Simulation summary

Within vdW-DF, ordered NiS0.5Se0.5 [R-3m, #166] is found to have a Θ_D (elastic) of 341.4 K. Within GGA-PBE, ordered Ga0.5Al0.5P [R3m, #160] is found to have a Θ_D (elastic) of 473.7 K. Within GGA-PBE, fcc nickel (face-centered cubic starting structure) is found to have a Θ_D (elastic) of 487.1 K. When it is measured, the Debye temperature is 450 K (face-centered cubic, calorimetric, low-temperature specific heat). Within GGA-PBEsol, ZnHfO3 [R3c] is found to have a Θ_D (elastic) of 452.3 K. In6As5Sb [Pm, #6] was studied in PET-MAD-S 1.6 (machine-learned potential), where its Θ_D (elastic) equals 218.4 K. Ga5AlAs6 [P3m1, #156] was studied in r²SCAN, where its Θ_D (elastic) equals 358.0 K. YTaO4 [Cmmm] was studied in GGA-PBE, where its Θ_D (elastic) equals 473.4 K. Within GGA-PBE, OsPSb [Pmn2_1, #31] is found to have a Θ_D (elastic) of 405.5 K. InAlO3 [R-3c] was studied in GGA-PBEsol, where its Θ_D (elastic) equals 529.9 K. Within LDA, wurtzite gallium monophosphide [P6_3mc, #186] is found to have a Θ_D (elastic) of 443.3 K. When GaP (F-43m) is measured, the Debye temperature is 436 K (calorimetric, low-temperature limit). Within GGA-PBE, ZnTlScO4 [R3m, #160] is found to have a Θ_D (elastic) of 358.0 K. Within PET-OMat-S (machine-learned potential), In7AlN7As [Pm, #6] is found to have a Θ_D (elastic) of 350.5 K. ordered Sn0.5Ge0.5 [P6_3/mmc, #194] was studied in SevenNet-0 (machine-learned potential), where its Θ_D (elastic) equals 144.2 K. Within GGA-PBEsol, ScAlSb2 [P4/mmm, #123] is found to have a Θ_D (elastic) of 243.7 K. Within SevenNet-0 (machine-learned potential), CaNaO2 [P4/mmm, #123] is found to have a Θ_D (elastic) of 476.5 K. Within GGA-PBEsol, Y2AgGa [P4/mmm] is found to have a Θ_D (elastic) of 269.6 K. Within GGA-PBE, Hf4PtZn [C2/m, #12] is found to have a Θ_D (elastic) of 249.6 K. Within WC, L10 titanium monoaluminide is found to have a Θ_D (elastic) of 557.6 K. Within PET-MAD-S 1.6 (machine-learned potential), InGaPSb [Pmm2, #25] is found to have a Θ_D (elastic) of 265.1 K. Within SevenNet-l3i5 (machine-learned potential), OsFe2Pt [P4/mmm, #123] (remark: doubtful: it relaxed to a cell whose proportions differ from the given one's by over 8%) is found to have a Θ_D (elastic) of 218.4 K. Within GGA-PBEsol, rock-salt gallium mononitride is found to have a Θ_D (elastic) of 709.4 K. Experiment gives GaN (P63mc) a Debye temperature of 600 K (298 K). Within r²SCAN, TaSiC2 [R3m] (on the lattice of TiSiC2) is found to have a Θ_D (elastic) of 525.9 K. Within SevenNet-l3i5 (machine-learned potential), CoCu [R-3m, #166] is found to have a Θ_D (elastic) of 416.7 K. FeSbI [Pmn2_1, #31] was studied in PBEsol+U, where its Θ_D (elastic) equals 315.0 K.